chalcopyrite magnesium silicon phosphide by r2SCAN+rVV10 -> ΔEf -0.52 eV/atom
Zn4Si2O7(OH)2·H2O [Imm2] by DFT (r2SCAN) -> volume 11.5 A^3/atom; vs experimental value: volume 11.46 Å³/atom (70 K, diffraction)